| crystal | space group | measured | theory | mean atomic volume [Å³ per atom] |
|---|---|---|---|---|
| ZrVGe2 | P4/nmm | - | r2SCAN | 17.0 |
| LaSc3Si3 | Pnma | - | r2SCAN | 21.1 |
| GaSi3N5 | P-6 | - | r2SCAN | 11.0 |
| B3P3N8 | Cc | - | HSE06 | 8.2 |
| Ca2RuO5 | P2_1/c | - | r2SCAN | 14.3 |
| Zn3In2O4 | R3m | - | r2SCAN | 14.4 |
| CuSnO3 | P2_1/c | - | r2SCAN+rVV10 | 11.4 |
| Ni3Ga2Sb4 | I4/mmm | - | r2SCAN+rVV10 | 20.8 |
| CsFeO2 | I-42d | - | r2SCAN+U | 18.5 |
| V4CrRh | Cmmm | - | r2SCAN | 13.0 |
| Sr3Ta3Ni4 | Pbcm | - | r2SCAN | 25.0 |
| ScSi3 | Imma | - | r2SCAN | 18.0 |
| CuTiSbS4 | Pnma | - | r2SCAN+rVV10 | 20.1 |
| Mg3Fe2Ga4Te12 | I-42m | - | r2SCAN+rVV10 | 31.2 |
| Zn2Co2FeO5 | C2 | - | r2SCAN+U | 12.0 |
| CuFeVO5 | C2/c | - | r2SCAN | 11.7 |
| SrCa2BiN3 | P21/m | - | r2SCAN | 21.4 |
| Mg2SiO4 | Cmmm | Mg2SiO4 (Pnma): volume 10.37 Å³/atom (298 K, diffraction) | r2SCAN | 9.8 |
| Cr2O2(BO3) | C2/c | - | r2SCAN+U | 8.9 |
| NbCrPt5 | Amm2 | - | r2SCAN | 15.2 |
| Ti5NiN | Cmc2_1 | - | r2SCAN | 14.2 |
| SrBe(CO3)2 | C2 | - | HSE06 | 11.9 |
| As2O3 | P321 | As2O3 (P21/c): volume 15.30 Å³/atom (diffraction) | HSE06+D3 | 17.7 |
| NaAgSiF6 | P321 | - | r2SCAN | 13.8 |
| PtAu2CrO6 | Pc | - | r2SCAN+U | 12.3 |
| Fe2OF4 | Pmma | - | r2SCAN+U | 12.0 |
| Ba2Ge2Bi | Fmmm | - | r2SCAN | 35.9 |
| ordered In0.25Al0.75N | Pmn2_1 | - | r2SCAN | 11.5 |
| Mo3BN5 | P1 | - | r2SCAN | 10.9 |
| IrN2O7 | P1 | - | r2SCAN+rVV10 | 12.9 |
| Ta7Si | C2/m | - | r2SCAN | 17.4 |
| CuAu2TiSe4 | P2/m | - | r2SCAN+rVV10 | 22.0 |